HSE06 run on Ag2VO2(AsO4) (P-1, #2) finished: calculated direct gap Eg^dir = 2.96 eV, calculated band gap with SOC = 2.88 eV
HSE06 run on PbSc2I2 (R-3m, #166) finished: calculated direct gap Eg^dir = 1.04 eV
HSE06 run on Ag3AsSe4 (Pmn21, #31) finished: calculated direct gap Eg^dir = 0.97 eV, calculated band gap with SOC = 0.92 eV
r2SCANh run on AgGa(SO4)2 (C2/m, #12) finished: calculated direct gap Eg^dir = 4.84 eV, calculated density = 4.16 g/cm^3, decomposition energy (negative if stable) = -2 meV per atom
HSE06 run on Ca2CdAs2 (Cm, #8) finished: calculated direct gap Eg^dir = 1.42 eV [experiment: band gap = 1.0 eV (UV/vis absorption)]
r2SCAN+rVV10 run on Cd4Te2SeS (I-42m, #121) finished: calculated direct gap Eg^dir = 0.93 eV
HSE06+D3 run on Bi3GaS6 (R3m) finished: calculated direct gap Eg^dir = 1.20 eV, calculated density = 6.44 g/cm^3, decomposition energy (negative if stable) = 120 meV per atom
HSE06 run on triclinic Mg2V2O7 finished: calculated direct gap Eg^dir = 4.34 eV
HSE06 run on CuMg2Nb2O8 (C2/c, #15) finished: calculated direct gap Eg^dir = 3.89 eV
HSE06 run on CsHg(NO3)Cl2 (P63/mmc, #194) finished: calculated direct gap Eg^dir = 5.01 eV [experiment: band gap = 3.1 eV]
HSE06 run on sinhalite (MgAlBO4) finished: calculated direct gap Eg^dir = 8.38 eV
HSE06 run on AgZnGaTe3 (Cm, #8) finished: calculated direct gap Eg^dir = 0.93 eV, calculated band gap with SOC = 0.78 eV
HSE06 run on PbGe3Te4 (Pm-3m, #221) finished: calculated direct gap Eg^dir = 0.08 eV
HSE06 run on LiNdSn2O6 (Pmc21, #26) (remark: 4f levels left out) finished: calculated direct gap Eg^dir = 4.06 eV
HSE06 run on K2MgS2 (Ibam, #72) finished: calculated direct gap Eg^dir = 4.16 eV
HSE06 run on LaSiO3F (P-62c) finished: calculated direct gap Eg^dir = 7.44 eV, calculated band gap with SOC = 7.33 eV, calculated density = 4.92 g/cm^3, decomposition energy (negative if stable) = 4 meV per atom
HSE06 run on Sc2GeO5 (C2/c, #15) finished: calculated direct gap Eg^dir = 6.18 eV
HSE06 run on BiRuO4 (P21/c, #14) finished: calculated direct gap Eg^dir = 1.45 eV
HSE06 run on orthorhombic Bi2Se3 (Pnma) finished: calculated direct gap Eg^dir = 1.54 eV, calculated band gap with SOC = 1.00 eV [experiment: Bi2Se3 (phase not stated): band gap = 0.3 eV (direct); Bi2Se3 (tetradymite type, R-3m): band gap = 0.28 eV]
HSE06 run on antiperovskite Sr3SnO finished: calculated direct gap Eg^dir = 0.16 eV, calculated band gap with SOC = 0.00 eV
HSE06 run on Cd2ZnS3 (Cmc21) finished: calculated direct gap Eg^dir = 2.54 eV
HSE06 run on Y4O4S3 (Amm2, #38) finished: calculated direct gap Eg^dir = 3.07 eV, calculated band gap with SOC = 3.07 eV
HSE06 run on K2Zn2Se3 (C2/c, #15) finished: calculated direct gap Eg^dir = 2.63 eV
HSE06 run on Ba2InTaO6 (Fm-3m, #225) finished: calculated direct gap Eg^dir = 5.93 eV
r2SCAN0 run on orthorhombic-I ZrO2 (Pbca, #61) finished: calculated direct gap Eg^dir = 6.73 eV, calculated density = 6.13 g/cm^3, decomposition energy (negative if stable) = 12 meV per atom [experiment: ZrO2 (monoclinic, P21/c): smallest direct gap = 5.3 eV (electron energy loss spectroscopy); ZrO2 (phase not stated): density = 6.1 g/cm³ (ceramic, approximate value)]
HSE06 run on CaLa2CoO6 (R-3) finished: calculated direct gap Eg^dir = 3.15 eV
HSE06 run on ZnAl2Se2S2 (C2, #5) finished: calculated direct gap Eg^dir = 3.62 eV, calculated band gap with SOC = 3.54 eV
HSE06 run on Ca2TiSnO6 (P21/c, #14) finished: calculated direct gap Eg^dir = 4.12 eV, calculated band gap with SOC = 4.07 eV, calculated density = 4.86 g/cm^3, decomposition energy (negative if stable) = 10 meV per atom
HSE06 run on Gd3Y13O24 (P1, #1) finished: calculated direct gap Eg^dir = 5.54 eV
HSE06 run on Zr3V(P2O7)4 (P1, #1) finished: calculated direct gap Eg^dir = 2.93 eV
HSE06 run on Cs2WO4 (Pnma, #62) finished: calculated direct gap Eg^dir = 6.40 eV
HSE06 run on InSiSe3 (P-31m) finished: calculated direct gap Eg^dir = 1.99 eV